Mg2C in Fm-3m by AFQMC -> average volume per atom 13.4 A^3/atom
In2GaAlAs2P2 in Cm by DFT (PBEsol) -> average volume per atom 24.0 A^3/atom
VB3 in R-3m by r2SCAN meta-GGA -> average volume per atom 8.4 A^3/atom
CsSnGaCl6 in P312 by MS-B86bl -> average volume per atom 37.6 A^3/atom
In3Al2AsSb4 in R3m, under biaxial strain of -0.5% in the (0001) plane by r2SCAN meta-GGA -> average volume per atom 31.2 A^3/atom
Mg6LaZr in P4/mmm by r2SCAN meta-GGA -> average volume per atom 24.1 A^3/atom
V3Au5 in Amm2 by HSE06 hybrid DFT (remark: doubtful) -> average volume per atom 17.3 A^3/atom
Cs2RbAgF4 in Immm by DFT-LDA -> average volume per atom 20.7 A^3/atom
Al2Rh in Pmmm by DFT (PBEsol) -> average volume per atom 14.0 A^3/atom
InBPSb in Pmm2 by PET-OMAD-S (machine-learned potential) -> average volume per atom 20.5 A^3/atom
MgLiCuSnSe4 in I-4 by MS1 -> average volume per atom 24.8 A^3/atom
thortveitite-type In2Ge2O7 in C2/m, under biaxial strain of +1% in the (001) plane by r2SCAN meta-GGA -> average volume per atom 13.1 A^3/atom [measured: unstrained In2Ge2O7 (C2/m): volume = 12.73 Å³/atom (300 K, diffraction)]
BaAl2Te4 in Cccm by vdW-DF2 -> average volume per atom 39.7 A^3/atom [measured: BaAl2Te4 (P4/nbm): volume = 34.77 Å³/atom (diffraction)]
TaVSi2SbP in P4mm by SevenNet-0 (machine-learned potential) (remark: doubtful: it relaxed to a cell whose proportions differ from the given one's by over 8%) -> average volume per atom 16.5 A^3/atom
Rb2TeBr4I2 in C2/m by BEEF-vdW -> average volume per atom 42.6 A^3/atom
In2Te in C2/m, under biaxial strain of -3% in the (001) plane by HSE06 hybrid DFT -> average volume per atom 29.9 A^3/atom
TaNb2B6 in R-3m by rev-vdW-DF2 -> average volume per atom 9.2 A^3/atom
Rb5CuSbAs in R3m by DFT (PBEsol) -> average volume per atom 36.2 A^3/atom
ScB2C2 in I4/mcm by rev-vdW-DF2 -> average volume per atom 9.0 A^3/atom
PdCu4 in I4/m, uniaxially strained by +2.25% along [001] by HSE12s -> average volume per atom 12.8 A^3/atom [measured: unstrained PdCu4 (P42/m): volume = 12.44 Å³/atom (diffraction)]
Cs2SrSn2Se3S in Cm by PET-MAD-S 1.6 (machine-learned potential) -> average volume per atom 34.8 A^3/atom
PtSi in P4/nmm by DFT-LDA -> average volume per atom 14.2 A^3/atom [measured: PtSi (Pnma): volume = 14.95 Å³/atom (diffraction)]
MgZn3Se4 in P-43m by PET-MAD-S 1.6 (machine-learned potential) -> average volume per atom 23.6 A^3/atom
Co2InGe2 in C2/m by DFT (PBEsol) -> average volume per atom 14.9 A^3/atom